Benchmark for LaPtIn (P-62m)

Lattice constant a: calculated: DFT-r2SCAN 7.725 Å; DFT-PBE 7.763 Å | measured: 7.699 Å (hexagonal ZrNiAl-type, 300 K, powder XRD)
Band gap: calculated: rev-vdW-DF2 0.00 eV; DFT-r2SCAN 0.00 eV; r2SCAN+rVV10 0.00 eV; DFT (LDA) 0.00 eV; DFT-PBE 0.00 eV; DFT-PBEsol 0.00 eV; PW91 0.00 eV; r2SCAN+SOC 0.00 eV; TPSS 0.00 eV; DFT-HSE06 0.00 eV | measured: 0 eV (a metal, no gap)
Lattice constant c: calculated: DFT-r2SCAN 4.18 Å; DFT-PBE 4.199 Å | measured: 4.133 Å (hexagonal ZrNiAl-type, 300 K, powder XRD)